Calculated properties

rock-salt PbSe (space group Fm-3m, cubic), (001)-plane biaxial strain: +1.5% by r2SCAN meta-GGA => hole conductivity effective mass (directional harmonic mean) 0.141 m_0, strain energy E_s 5.163 meV atom⁻¹, mean biaxial stress (tension positive) 1.892 GPa; vs measured: unstrained PbSe (halite, Fm-3m): hole mass 0.34 m_e
CdCo2Ge (space group Fm-3m, cubic) by PET-OMat-S (machine-learned potential) => minimum optical phonon frequency ω_min at the Γ point (imaginary modes negative) 154.1 cm⁻¹
Janus SnSSe (space group P3m1, trigonal), (0001)-plane biaxial strain: +3% by HSE06 hybrid DFT => calculated minimum direct band gap 1.257 eV
CsK3H4 (space group Pm-3m, cubic) by DFT (PBEsol) => hole conductivity effective mass (directional harmonic mean) 0.777 m_0, isotropic shear modulus μ (Hill approximation) 9.46 GPa, VRH-averaged elastic modulus E 22.89 GPa, maximum phonon frequency at Γ (simulation cell) 708.2 cm⁻¹, energy of mixing ΔE_mix (reference states: KH and CsH, both in space group Fm-3m) 33.42 meV atom⁻¹, Voigt-Reuss-Hill Poisson ratio ν_VRH 0.210
GaB2N2P (space group I-4m2, tetragonal) by DFT (PBEsol) (remark: doubtful) => mean electronic dielectric constant ε_∞ 7.635, orientationally averaged refractive index in the long-wavelength limit 2.763
zinc-blende BeSe (space group F-43m), +2.4% uniaxial strain along [110] by GFN1-xTB (tight binding) => strain energy E_s 5.022 meV atom⁻¹, uniaxial stress (tension positive) 3.875 GPa
PtCoO2 (space group R-3m, rhombohedral), (0001)-plane biaxial strain: +4.5% by DFT (PBEsol) (remark: doubtful) => room-temperature resistivity 5 uOhm cm; vs measured: unstrained PtCoO2 (delafossite 3R, R-3m): resistivity 1.8 μΩ cm (single crystal, in the basal plane, 295 K, electrical transport)
Ti4CN2 (space group I4/mmm, tetragonal) by PET-MAD-S 1.6 (machine-learned potential) => minimum optical phonon frequency ω_min at the Γ point (imaginary modes negative) 233.9 cm⁻¹